First-principles data

Compound & Symmetry & System & Method & Remark & Result & observed \\
\hline
SrIn2N2 & P63/mmc & - & r2SCAN & - & average frequency weighted by the Sr partial VDOS 150 cm⁻¹; average frequency weighted by the In partial VDOS 139 cm⁻¹; average frequency weighted by the N partial VDOS 415 cm⁻¹ & - \\
Pb2TmSbO6 & R-3 & free carriers (electrons) & HSE06 & - & Seebeck coefficient S at T = 600 K and doping concentration 1e+18 cm⁻³ -569 μV/K; Seebeck coefficient S at T = 600 K and doping concentration 1e+19 cm⁻³ -372 μV/K; Seebeck coefficient S at T = 600 K and doping concentration 1e+20 cm⁻³ -185 μV/K; Seebeck coefficient S at T = 600 K and doping concentration 1e+21 cm⁻³ -57 μV/K & - \\
Gd2TeS2 & P-3m1 & at a temperature of 600 K & r²SCAN+rVV10 & - & 50% quantile of the κ_L-weighted phonon frequency distribution 50 cm⁻¹; 90% quantile of the κ_L-weighted phonon frequency distribution 107 cm⁻¹ & - \\
Heusler Fe2VAl & - & - & r²SCAN with spin–orbit coupling & The undoped crystal's own electrons and holes change the coefficient by 10 μV/K or more up to 10¹⁹ per cm³ at 300 K, up to 10²⁰ at 600 K and up to 10²⁰ at 900 K, and the second set's often at heavier doping and lower temperature too. Those values, of which some even have their sign reversed, hang on the gap, and on giving electrons and holes the same relaxation time & undoped Seebeck coefficient at 300 K in the density-of-states scattering model -201 μV/K; undoped Seebeck coefficient at 600 K in the density-of-states scattering model -151 μV/K; undoped Seebeck coefficient at 900 K in the density-of-states scattering model -124 μV/K & - \\
Ag2ZnGeTe4 & I-4 & - & r²SCAN+rVV10 and r²SCAN & - & electron Fröhlich coupling constant 0.082; polaron binding energy for electrons 1.6 meV; conduction-band polaron mass 0.066 m₀; hole Fröhlich coupling constant 0.150; polaron binding energy for holes 2.9 meV; average LO phonon energy 20 meV & - \\
LaAlO3 (lanthanum aluminate) & Imma & at a temperature of 300 K & r2SCAN & - & lattice thermal conductivity along the a axis 11 W/(m·K); phonon thermal conductivity along b 9.3 W/(m·K); LTC along the c-axis 10 W/(m·K) & LaAlO3 (R-3c): thermal conductivity = 9 W/(m K) (295 K), thermal conductivity = 11.5 W/(m K) (295 K, dc heated bar) \\
SrSn & Cmcm & - & PBEsol with spin–orbit coupling & - & critical temperature for superconductivity with Coulomb parameter μ* = 0.10 0.00 K; critical temperature for superconductivity with Coulomb parameter μ* = 0.16 0.00 K & - \\
Y2(CN2)3 & R-3c & electrons & r²SCAN with spin–orbit coupling & - & maximum power factor divided by relaxation time at 300 K 19 ×10¹⁰ W/(m K² s); maximum power factor divided by relaxation time at 600 K 30 ×10¹⁰ W/(m K² s); maximum power factor divided by relaxation time at 900 K 36 ×10¹⁰ W/(m K² s) & - \\